## Fe3RhN (Pm-3m)
HSEsol results
net magnetic moment: 1.97 μB per atom
experimental value: net moment 1.66 μB/atom (from the saturation magnetisation)

## Mn1 Na2 Ni1 O4 (I-4m2, tetragonal), (100) plane strained biaxially by -0.8%
PBEsol results
volume: 9.7 Å³ per atom

## β-Sn₃N₄, (0001) plane strained biaxially by -2%
r²SCAN results
volume: 16.2 Å³ per atom

## Ga2 S2 Se1 (P-3m1, trigonal)
PBEsol results
density of states within about 0.2 eV of the Fermi level: 0.385 states/eV per atom

## Be3MgS3Se (R3m)
PET-OMat-S (machine-learned potential) results
volume: 17.1 Å³ per atom

## Co1 Si1 (F-43m, cubic)
GFN1-xTB (tight binding) results
energy relative to the P213 structure: 492.7 meV/atom

## Mo1 S6 W2, two-dimensional (2D) nanosheet, uniaxial ΔL/L_0 = +1.6% along the in-plane direction orthogonal to a shortest lattice vector
Stillinger-Weber (force field) results
energy relative to the unstrained cell: 2.525 meV/atom
uniaxial stress, positive in tension: 1.779 N/m

## Re1 Se4 W1 (P-6m2, hexagonal)
r²SCAN results
net magnetic moment: 0.16 μB per atom

## Br1 In2 P1 (P-6m2, hexagonal)
HSE06 results
calculated band gap: 1.08 eV

## Nb1 Ta1 (P4/mmm, tetragonal)
LDA results
remark: without LO-TO splitting
highest zone-center phonon frequency: 198 cm⁻¹

## Hf1 Nb1 Se4, two-dimensional (2D) nanosheet, uniaxial ΔL/L_0 = -0.5% along the in-plane direction orthogonal to a shortest lattice vector
PBEsol results
transverse strain in the plane: 0.085 %

## C5 Hf3 Nb3 (Cm, monoclinic), (100) plane strained biaxially by -2%
PBE results
density of states within about 0.4 eV of the Fermi level: 0.283 states/eV per atom
energy relative to the unstrained cell: 14.98 meV/atom
mean in-plane stress, positive in tension: -9.614 GPa

## C6 Co21 Hf2 (Fm-3m, cubic)
PBE results
volume: 9.8 Å³ per atom

## MgZnO2 (P3m1)
PBE+D3(BJ) results
volume: 12.0 Å³ per atom

## Ag1 Cl6 Cs1 K1 Sc1 (P4/nmm, tetragonal)
PBEsol results
hole mass (harmonic mean over directions): 0.837 m_e

## orthorhombic MgSiN₂ (Pna2₁, orthorhombic)
HSE03 results
calculated smallest direct gap: 5.707 eV
experimental value: MgSiN2 (Pna21): smallest direct gap 6.35 eV (film, optical transmittance)

## Mo3VS8 (Imm2), +1.5% uniaxial strain along [001], other dimensions held
PBE+D3(BJ) results
density of states within about 0.4 eV of the Fermi level: 0.242 states/eV per atom
energy relative to the unstrained cell: 2.465 meV/atom
uniaxial stress, positive in tension: 3.183 GPa

## Hf2TiC3 (P-3m1)
PET-OMAD-S (machine-learned potential) results
volume: 11.5 Å³ per atom

## Bi2 Sb4 Se2 Te7 (C2/m, monoclinic), uniaxial [010] strain of +2.4%, laterally clamped
optB88-vdW results
calculated band gap: 0.00 eV

## AlB3N2P2 (Pmm2)
PBEsol results
remark: doubtful: it includes the strain energy of another functional's geometry
formation energy: -0.30 eV per atom

## Mn1 O2 Zn1 (P3m1, trigonal), opposite spins on successive (0001) layers
PBE+U results
remark: doubtful: it includes the strain energy of another functional's geometry
energy relative to the ferromagnetic start: 4.93 meV per Mn atom

## YSc2N3 (C2/c)
PBEsol results
energy relative to the Immm order: -0.161 meV/atom

## Ge1 Mg4 O12 Si2 Sn1 (P1, triclinic), (100) plane strained biaxially by +2%
rigid-ion Morse (force field) results
remark: doubtful: it relaxed to a cell whose proportions differ from the given one's by over 8%
volume: 12.8 Å³ per atom

## C8 Ge1 Si7 (R3m, rhombohedral)
PET-OMAD-S (machine-learned potential) results
formation energy: -0.18 eV per atom